{"formula": "InGaAl2Se6", "sg": "R3", "xc": "DFT (PBE)", "volume per atom [A^3/atom]": 23}
{"formula": "BaPbTi2O6", "sg": "Pmm2", "xc": "PBE0", "calculated smallest direct gap [eV]": 4.702}
{"formula": "Ta5VC6", "sg": "Pmmm", "xc": "r²SCAN+rVV10", "mean density of states in a window of roughly ±0.4 eV centred on E_F [states/eV per atom]": 0.383}
{"formula": "lead carbonate", "sg": "Pnma", "xc": "DFT (PBE)", "volume per atom [A^3/atom]": 15, "experiment": "volume 13.50 Å³/atom (diffraction)"}
{"formula": "Ga2AlP3", "sg": "Imm2", "case": "[001]–[100] shear strain: +4.5%", "xc": "DFT (PBE)", "static dielectric constant": 12}
{"formula": "ZnS3", "sg": "P-4m2", "xc": "DFT (PBEsol)", "calculated bandgap energy [eV]": 0.0}
{"formula": "TiGeO4", "sg": "Pnc2", "xc": "DFT (PBEsol)", "remark": "doubtful", "orientationally averaged effective hole mass (harmonic average) [mₑ]": 1.824}
{"formula": "LiGaTe2", "sg": "R3m", "xc": "DFT (PBEsol)", "volume per atom [A^3/atom]": 29}